- CaF2 in P4_2/mnm: PET-MAD-S 1.6 (machine-learned potential) atomic volume 15.9 Å³ per atom [measured: CaF2 (Fm-3m): volume 13.59 Å³/atom (diffraction)]
- Rb4AuHCl2 in P2/m, on the lattice of Cs4AuHCl2: r2SCAN (remark: without LO-TO splitting) highest phonon wavenumber at q = 0 (without LO–TO splitting) 330 cm-1
- ScGe in Cmcm, +3% shear, axes [001] and [100]: r2SCAN nearest-neighbor distance averaged over all atoms 2.682 angstrom, shortest Ge–neighbor distance in the first coordination shell 2.612 angstrom, maximum distance from Ge to its first-shell neighbors 3.037 angstrom
- FePdRhGe in F-43m: MS-PBEl atomic volume 13.8 Å³ per atom